formula, symmetry, system, method, remark, result, expt.
gallium monosulfide, -, "isolated sheet, +0.75% uniaxial strain in its plane, at right angles to a shortest lattice vector", HSE06@PBE, -, calculated smallest direct gap 3.786 eV, -
chromium(III) vanadate-III, -, -, r2SCAN, not the ground state, cell volume per atom 11.5 Å^3/atom, volume = 11.38 Å³/atom (diffraction)
In4SbAlAs5P, Cm, -, PET-OMat-S (machine-learned potential), -, lowest zone-centre optic mode frequency (negative when imaginary) 36.23 1/cm, -
rhombohedral Hf₃N₈Si₃, "R3, No. 146", -, PBEsol, -, cell volume per atom 11.5 Å^3/atom, -
NaAgSc2Te2Se2, P4/mmm, -, PBE+rVV10L, -, calculated energy gap 0.00 eV, -
Pb2TiSiO6, P4/mmm, -, SevenNet-0 (machine-learned potential), -, shear modulus (VRH average) 90.04 GPa; Young's modulus E in the Hill approximation 230.6 GPa; ν_H 0.280; longitudinal sound velocity v_l (polycrystalline) 5.925 km/s; S-wave velocity of the polycrystalline material 3.274 km/s; Debye characteristic temperature from elastic data 479.9 K, -
orthorhombic HfO₆Pb₂Ti, "Imm2, No. 44", -, PBEsol, -, lowest zone-centre optic mode frequency (negative when imaginary) -59.95 1/cm; mean high-frequency relative permittivity 6.876; orientationally averaged refractive index in the long-wavelength limit 2.622, -
orthorhombic BiGa₃Ge₂S₈, "C222, No. 21", -, PET-OMat-S (machine-learned potential), -, lowest zone-centre optic mode frequency (negative when imaginary) -140.2 1/cm, -
orthorhombic RhRu₃, "Pmm2, No. 25", -, PBEsol, doubtful, mean Fermi speed 4.720 10⁵ m/s, -
tetragonal AsB₂N, "P-4m2, No. 115", -1.5% uniaxial strain along [001], WC, -, strain-induced change in total energy 2.599 meV/atom; uniaxial stress (tension positive) -5.866 GPa, -
CsCl-type AgLi, "Pm-3m, No. 221", -, PBEsol, -, cell volume per atom 15.1 Å^3/atom, volume = 15.90 Å³/atom (diffraction)
tetragonal CaO₂Sn, "P4mm, No. 99", -, r2SCAN+rVV10, -, lowest zone-centre optic mode frequency (negative when imaginary) 170.3 1/cm, -
cubic Ba₂O₆SnZr, "Fm-3m, No. 225", -, PBEsol, -, formation energy from the elements -2.88 eV atom⁻¹, -
trigonal LiNaS₂, "P3m1, No. 156", -0.75% biaxial strain in the (0001) plane, PBE+D3(BJ), -, calculated smallest direct gap 1.188 eV, -
In2TeSe, Cm, -, optB88-vdW, -, cell volume per atom 34.0 Å^3/atom, -
GeSi2O6, C222, "+1% uniaxial strain along [100], other dimensions held", PBEsol, doubtful, harmonic mean of the directional hole effective masses 2.813 m0, -